Calculated properties

[HSE06 hybrid DFT] Sr2Cu2ZnO2Se2 (I4/mmm), As_Se center, 25% As substitution: computed width of the largest electronic gap close to EF = 1.629 eV, computed energy gap between occupied and unoccupied states = 0.000 eV; vs experimental value: undoped Sr2Cu2ZnO2Se2 (I4/mmm): band gap 2.16 eV (powder, diffuse reflectance)
[DFT-LDA] (001) SnGeO4 surface (C2/m), 14.8 Å thick: valence band maximum below the vacuum level = 8.38 eV
[optB88-vdW] Sc9Ni3PtAu5 (Cm), close pair (remark: doubtful: it includes the strain energy of another functional's geometry): E(pair) − E(isolated defects) = 0.242 eV
[HSE06 hybrid DFT] Sr3Mn2FeO9 (P3m1), Mn_Sr^0 center (site 3 of 3), supercell size: 45 atoms, reference: pure elements (remark: doubtful: it includes the strain energy of another functional's geometry): E_f = 2.81 eV
[PBEsol+D3(BJ)] Ca3Ga4Al2 (C2/m): computed Eg = 0.00 eV
[DFT (PBEsol)] MgZn4Se5 (I-4), Vac_Se^0 center (next to 4 Zn), supercell size: 30 atoms, reference: pure elements: E_f = 3.61 eV
[DFT (PBEsol)] La2Ru2Al (Immm): computed Eg = 0.00 eV
[DFT (PBEsol)] Mo6IrCu (Pm-3), Li_Cu center, 1 in every 4 substituted: density of states within about 0.4 eV of the Fermi energy = 0.973 states/eV per atom